formula & space group & theory & volume per atom [Å^3/atom] & experiment \\
\hline
ZnAg & P4/nmm, no. 129 & vdW-DF3-opt1 & 15 & ZnAg (Pm-3m): volume 15.72 Å³/atom (diffraction) \\